DFT results

crystal; space group; method; C13 [GPa]; C33 [GPa]; C44 [GPa]; largest atomic spin magnetic moment [μB]; Poisson's ratio (Hill); longitudinal wave speed cL in a polycrystal [km/s]; measured
α-Co; P63/mmc; AM05; 129.1; 475.2; 113.4; 1.548; 0.285; 6.559; C13 103 GPa (single crystal, 298 K), C33 358 GPa (hexagonal, 298 K), C44 75.5 GPa (hexagonal, single crystal, adiabatic), ordered moment 1.72 μB (for Co, 0 K, neutron diffraction), Poisson's ratio 0.32 (single crystal, Voigt-Reuss average of measured single-crystal constants), longitudinal speed of sound 5.73 km/s (298 K)